{"compound": "CrTi3O6 (chromium titanium oxide)", "space_group": "P1", "method": "r²SCAN+U", "calculated band gap Eg [eV]": 1.03}
{"compound": "Cs2AgHgF6 (cesium silver mercury fluoride)", "space_group": "I4/mmm", "method": "r²SCAN+rVV10", "calculated band gap Eg [eV]": 0.67}
{"compound": "Na2CaH4", "space_group": "Cmmm", "method": "r2SCAN", "calculated band gap Eg [eV]": 1.67}
{"compound": "Hg3S2F2", "space_group": "I213", "method": "HSE06+D3", "calculated band gap Eg [eV]": 3.24}
{"compound": "AgCa2YSe4 (silver calcium yttrium selenide)", "space_group": "I4/mmm", "method": "r²SCAN+rVV10", "calculated band gap Eg [eV]": 1.01}
{"compound": "ZnInAlTe4", "space_group": "I-4", "method": "DD-r²SCANH with spin-orbit coupling", "calculated band gap Eg [eV]": 1.82}
{"compound": "Cs2AgCuCl5 (cesium silver copper chloride)", "space_group": "P4/mmm", "method": "r2SCAN", "calculated band gap Eg [eV]": 0.00}
{"compound": "intermetallic LiCaAu", "space_group": "Pnma", "method": "r2SCAN", "calculated band gap Eg [eV]": 0.00, "measured": "band gap = 0 eV (metallic, no gap)"}
{"compound": "Tl2CdGeSe4", "space_group": "I-42m", "method": "HSE06", "calculated band gap Eg [eV]": 1.12, "measured": "band gap = 1.71 eV (tetragonal)"}
{"compound": "Li6YSb3 (lithium yttrium antimonide)", "space_group": "Immm", "method": "r2SCAN", "calculated band gap Eg [eV]": 0.26}
{"compound": "BCN", "space_group": "R3m", "method": "PBE", "calculated band gap Eg [eV]": 2.68}
{"compound": "Cs2BaTe2 (cesium barium telluride)", "space_group": "P-3m1", "method": "r2SCAN", "calculated band gap Eg [eV]": 2.38}
{"compound": "2H-LiTaSe2", "method": "HSE06", "calculated band gap Eg [eV]": 1.03}
{"compound": "cubic perovskite rubidium cadmium fluoride", "method": "HSE06", "calculated band gap Eg [eV]": 5.21}
{"compound": "Na2UTe2O10", "space_group": "C2/m", "method": "HSE06", "calculated band gap Eg [eV]": 3.94}
{"compound": "ordered GeTe0.5Se0.5", "space_group": "R3m", "method": "HSE06", "calculated band gap Eg [eV]": 0.73}
{"compound": "NaScSe2 (sodium scandium selenide)", "space_group": "R-3m", "method": "HSEsol", "calculated band gap Eg [eV]": 2.09}
{"compound": "Li4Ga3H12(BH4)", "space_group": "Cm", "method": "r2SCAN", "calculated band gap Eg [eV]": 5.15}
{"compound": "CdCN2", "space_group": "R3", "method": "HSE06", "calculated band gap Eg [eV]": 2.96}
{"compound": "La2GaAlO6 (lanthanum gallium aluminum oxide)", "space_group": "P21/c", "method": "DD-r²SCANH with spin-orbit coupling", "calculated band gap Eg [eV]": 6.43}
{"compound": "ordered ZrI0.5Br1.5", "space_group": "Pm", "method": "HSE06", "calculated band gap Eg [eV]": 0.64}
{"compound": "NaLi2BeAlS4", "space_group": "Pc", "method": "r²SCANh", "calculated band gap Eg [eV]": 3.99}
{"compound": "RbAu3Se2 (rubidium gold selenide)", "space_group": "P-3m1", "method": "DD-r²SCANH with spin-orbit coupling", "calculated band gap Eg [eV]": 2.46}
{"compound": "ZnS", "space_group": "Pmn21", "method": "HSE06", "calculated band gap Eg [eV]": 3.46, "measured": "ZnS (zincblende, F-43m): band gap = 3.66 eV (300 K)"}
{"compound": "MoSBr", "space_group": "P-1", "method": "HSE06", "calculated band gap Eg [eV]": 1.09}
{"compound": "KSnSb", "space_group": "P63mc", "method": "HSEsol", "calculated band gap Eg [eV]": 0.74, "measured": "band gap = 0.54 eV (powder, diffuse reflectance)"}
{"compound": "2H-gadolinium diiodide", "method": "r²SCAN+rVV10", "calculated band gap Eg [eV]": 0.77}
{"compound": "(H3O)Na3(SO4)2·H2O", "space_group": "P1", "method": "HSE06", "calculated band gap Eg [eV]": 6.99}
{"compound": "Hf2GeO6", "space_group": "C2/c", "system": "start: r²SCAN", "method": "GW (G₀W₀@r²SCAN)", "calculated band gap Eg [eV]": 6.75}
{"compound": "Li2Ba2WO6 (lithium barium tungsten oxide)", "space_group": "R-3m", "method": "an optimally tuned hybrid with spin-orbit coupling", "calculated band gap Eg [eV]": 5.21}
{"compound": "Sr2VSi2O8", "space_group": "P4bm", "method": "r²SCAN+U", "calculated band gap Eg [eV]": 2.54}
{"compound": "LiCo2O3 (lithium cobalt oxide)", "space_group": "C2/m", "method": "r²SCAN+U", "calculated band gap Eg [eV]": 2.02}